Computed values

Within DFT (LDA), germanium oxide in No. 119 is found to have an effective mass of electrons of 0.66 m₀. Within DFT (LDA), gallium mononitride (remark: without LO-TO splitting) is found to have a highest optical phonon frequency at Γ of 699 cm-1. Experiment gives GaN (P63mc) a highest zone-centre phonon of 692 cm⁻¹ (300 K, inelastic x-ray scattering). Within DFT (PBEsol), BaPbHf2O6 in P4/mmm is found to have an E_f of -2.98 eV atom⁻¹. Within DFT (LDA), cubic RbGeBr3 in Pm-3m is found to have a Poisson's ratio νH in the Hill approximation of 0.279, a longitudinal wave speed cL in a polycrystal of 3.405 km/s, a shear sound speed (polycrystalline) of 1.884 km/s and a Debye temperature (elastic) of 198.5 K. NaSc2NbO6 in P4mm was studied in SevenNet-l3i5 (machine-learned potential), where its E_f equals -2.74 eV atom⁻¹. Mg2ZnO3 in P-3m1 (+2.4% biaxial strain in the (0001) plane) was studied in DFT (PBE), where its hole effective mass mh* harmonically averaged over directions equals 1.120 m₀, its strain energy Es equals 12.01 meV per atom and its direction-averaged in-plane stress σip (positive for tension) equals 7.811 GPa. Within PBE+U, Rb2MnNiF6 in No. 160 is found to have an a-axis length of 6.094 Å and a cell length c of 30.15 Å. Within hybrid DFT (HSE06), MgTaNbO6 in No. 113 is found to have a calculated lowest direct bandgap of 3.877 eV. Within SevenNet-0 (machine-learned potential), Hg3SSeTe in No. 156 (remark: without LO-TO splitting) is found to have a highest optical phonon frequency at Γ of 217 cm-1. Be3Ti in R-3m was studied in DFT (r2SCAN), where its density of states within about 0.4 eV of the Fermi energy equals 0.335 states/eV per atom, its spin polarisation near the Fermi level equals 0.92 % and its maximum local spin moment equals 0.752 Bohr magnetons. Within DFT (PBE), PtNiCu2 in No. 12 (under 4.5 GPa pressure) is found to have an a-axis length of 8.602 Å, a b-axis length of 2.657 Å, a cell length c of 4.430 Å, a crystal density of 12.75 g/cm^3, an avg. NN distance rNN of 2.540 Å and a minimum first-shell distance around Ni of 2.544 Å. Within DFT (PBE), BaSrHfZrO6 in No. 10 (under 8 GPa pressure) is found to have an atomic volume of 13.9 Å^3/atom.